r2SCAN run on beta-cristobalite SiO2 [I-42d, tetragonal] finished: lattice parameter a = 4.962 Å, cell length c = 7.325 Å, density ρ = 2.212 g/cm³, mean nearest-neighbour distance = 1.613 Å; vs experiment: a = 5.07, c = 7.17 Å (β-cristobalite); SiO2 (hexagonal quartz-like): density = 2.65 g/cm³
r2SCAN run on cubic NaSbF6 [Fm-3m, cubic], uniaxial strain ∥ [111]: +3% (remark: doubtful) finished: harmonic mean of the directional hole effective masses = 4.844 m0, axial stress under uniaxial loading (tensile positive) = 0.404 GPa
HSE06@PBE run on antifluorite Na2O, under 10 GPa finished: calculated direct band gap = 4.177 eV
PBEsol run on niningerite (MgS), [110]–[001] shear strain: +3% finished: G_VRH = 54.90 GPa, isotropic Young's modulus in the Voigt–Reuss–Hill (VRH) scheme = 133.5 GPa, elastic strain energy = 2.650 meV per atom, shear stress τ = 1.625 GPa, ν (Hill average) = 0.216
PBEsol run on cristobalite-like BPO4, (100)-plane biaxial strain: +1.5% finished: cell volume per atom = 11.0 Å³ per atom; vs experiment: unstrained BPO4 (I-4): volume = 10.38 Å³/atom (diffraction)
PBEsol on HSE06 bands+SOC run on B1 CaSe, under 6 GPa finished: 300 K electron mobility averaged over x, y and z = 119.5 cm²/(V s), hole mobility at room temperature averaged over x, y and z = 75.08 cm²/(V s)
r2SCAN run on epsilon-HfH2 [I4/mmm, tetragonal], biaxially strained by +1.6% in the (001) plane, cell otherwise fixed finished: DOS within ~0.2 eV of E_F = 0.160 states/eV per atom, mean magnitude of the group velocity on the Fermi surface = 5.257 10⁵ m/s, polarization-averaged intraband plasma energy = 4.028 eV, in-plane Drude plasma frequency = 4.033 eV, c-axis Drude plasma frequency = 4.020 eV, ρ × λ (directional average) = 19.60 10⁻¹⁶ Ω m²
r2SCAN run on hexagonal scandium germanide Sc2Ge [P6_3/mmc, hexagonal] finished: E_f = -0.67 eV per atom
GFN1-xTB (tight binding) run on diamond-cubic Ge [Fd-3m], +1.5% biaxial strain in the (001) plane finished: DOS within ~0.2 eV of E_F = 0.029 states/eV per atom, elastic strain energy = 3.460 meV per atom, mean in-plane normal stress in the tension-positive convention = 1.459 GPa
PBEsol run on L12 HfIr3, biaxially strained by +2.4% in the (001) plane, cell otherwise fixed (remark: without LO-TO splitting) finished: highest phonon wavenumber at q = 0 (without LO–TO splitting) = 157 cm⁻¹
PBEsol on HSE06 bands+SOC run on rock-salt SrS [Fm-3m], +1.5% shear strain between [001] and [110] finished: 300 K electron mobility averaged over x, y and z = 55.77 cm²/(V s)
LDA run on tetragonal B3As2Sb [I-4m2, tetragonal] finished: E_f = 0.15 eV per atom